compound  symmetry  system  functional  remark  result  observed
Pd3SnSe5  R3  -  MACE-MPA-0 (machine-learned potential)  -  formation energy -0.31 eV/atom  -
tetragonal Fe2CoGe (iron cobalt germanide)  P4/mmm  +0.5% biaxial strain in the (100) plane  BEEF-vdW  -  atomic volume 12.0 A^3/atom  -
orthorhombic Ti-Cr-Ru-Ir compound TiCrRu5Ir  Amm2  at 4 GPa  PET-OMat-S (machine-learned potential)  -  min. optical phonon freq. at Γ (imag. as negative) 100.9 cm^-1  -
trigonal RbZnInBr6 (rubidium zinc indium bromide)  P312  -  PBEsol+D3(BJ)  -  formation energy -1.29 eV/atom  -
cubic Nb6SbAl  Pm-3  -  rev-vdW-DF2  doubtful: it includes the strain energy of another functional's geometry  formation energy -0.21 eV/atom  -
GaN  P42/mnm  -  DFT-HSE06  doubtful: it includes the strain energy of another functional's geometry  energy relative to wurtzite 52.03 meV/atom  -
TiNiSi2  P4/nmm  -  DFT-PBEsol  -  B_0 148 GPa  -
tetragonal NbGe2 (niobium digermanide)  I4/mmm  -  DFT-PBEsol  -  formation energy -0.37 eV/atom  NbGe2 (hexagonal, P6222): formation enthalpy = -87.1 kJ/mol (298 K, derived from disproportionation temperature and thermodynamic data)
rhombohedral Lu2C3N6  R-3c  -  DFT-HSE06  without LO-TO splitting  highest phonon wavenumber at q = 0 (without LO–TO splitting) 2308 cm^-1  highest zone-centre phonon = 2080 cm⁻¹ (infrared)
MgZn3Ge2O8  R-3m  -  DFT-HSE06  -  average electron effective mass 0.28 m_0  -
trigonal BeBaSbH  P3m1  -  PET-OMAD-S (machine-learned potential)  -  B_0 47 GPa  -
rhombohedral Ru-Rh compound Ru2Rh  R32  -  vdW-DF-C09  -  atomic volume 13.5 A^3/atom  -
Rb2YScS4  P-3m1  -  PET-OMat-S (machine-learned potential)  -  min. optical phonon freq. at Γ (imag. as negative) 49.13 cm^-1; isotropic average of the lattice thermal conductivity tensor at room temperature 3.108 W/(m K); in-plane (⊥ c) lattice thermal conductivity at room temperature 3.703 W/(m K); lattice contribution to the c-axis thermal conductivity at room temperature 1.918 W/(m K); average lattice thermal conductivity of the isotopically pure crystal at room temperature 3.127 W/(m K)  -
orthorhombic Sr2CdO3 (strontium cadmium oxide)  Immm  -  evGW0@r2SCAN  -  calculated bandgap energy 3.37 eV  -
ilmenite-type MgGeO3  R-3  -  DFT-HSE06  -  calculated bandgap energy 6.01 eV  MgGeO3 (Pbca): optical gap = 5.68 eV (polycrystal, 295 K, diffuse reflectance)
tetragonal V-Ir compound VIr  I4_1/amd  on the lattice of TaIr  r2SCAN-L  -  DOS near E_F (about ±0.2 eV) 1.133 states/eV per atom; mean Fermi velocity ⟨v_F⟩ 2.655 10⁵ m/s  -